{"compound": "Si₄GeC₂Sn", "space_group": "Cm, No. 8", "method": "GGA-PBEsol", "volume [Å³/atom]": 16.4}
{"compound": "GaTlSeTe", "space_group": "P4mm, No. 99", "method": "PET-OMat-S (machine-learned potential)", "volume [Å³/atom]": 29.8}
{"compound": "MoWSe₂Te₂", "space_group": "P6̄m2, No. 187", "system": "(0001) biaxial strain, ε = +0.75%", "method": "PBE+D3(BJ)", "volume [Å³/atom]": 22.1}
{"compound": "zirconium molybdenum nitride (ZrMoN₂)", "space_group": "R3̄m, No. 166", "system": "external pressure of 5 GPa", "method": "r²SCAN", "volume [Å³/atom]": 10.9}
{"compound": "gold antimonide (AuSb₂)", "space_group": "Fm3̄m, No. 225", "method": "GGA-PBEsol", "volume [Å³/atom]": 25.9, "measured": "volume 24.57 Å³/atom (diffraction)"}
{"compound": "GaAlB2N4", "space_group": "P-6m2", "system": "at 4 GPa", "method": "MACE-MPA-0+D3(BJ) (machine-learned potential)", "volume [Å³/atom]": 10.0}
{"compound": "Ni₄GeSi₃", "space_group": "R3, No. 146", "system": "(112̄0) biaxial strain, ε = -1.5%", "method": "RPBE", "volume [Å³/atom]": 12.1}
{"compound": "Mg2SSe", "space_group": "Ima2", "method": "LDA", "volume [Å³/atom]": 24.1}